NbPt3 intermetallic (Pm-3m)
functional: DFT-LDA
atomic volume: 15 Å3/atom
measured: NbPt3 (P21/m): volume = 15.35 Å³/atom (diffraction)

InGa2PAs2 (P3m1)
functional: GGA-PBE
unit-cell edge length a: 4.108 Å
c lattice constant: 10.13 Å
density: 4.882 g/cc
average nearest-neighbor distance: 2.474 Å

YScInN3 (P3m1)
functional: r²SCAN
lowest zone-center optical phonon frequency (negative if imaginary): 69.29 1/cm

LiBaP (lithium barium phosphide) (P-62m), +2.4% equibiaxial strain in (0001), other strain components zero
functional: GGA-PBEsol
theoretical energy band gap: 0.7 eV

Sn7Si (tin silicide) (P3m1), +0.75% biaxial strain parallel to (10-10)
functional: GGA-PBE
total energy per atom referenced to zero strain: 0.925 meV/atom
mean in-plane stress (negative in compression): 0.597 GPa

Li2AgAs (lithium silver arsenide) (Cmcm)
functional: GGA-PBEsol
remark: doubtful: the gap is so narrow that the bands may be crossed or inverted
theoretical energy band gap: 0.0 eV

ZrTi4Nb3N8 (R3m), at 10 GPa
functional: PET-OMAD-S (machine-learned potential)
atomic volume: 10 Å3/atom

SnSe2, sheet
functional: GGA-PBEsol
electron band mass: 0.31 m₀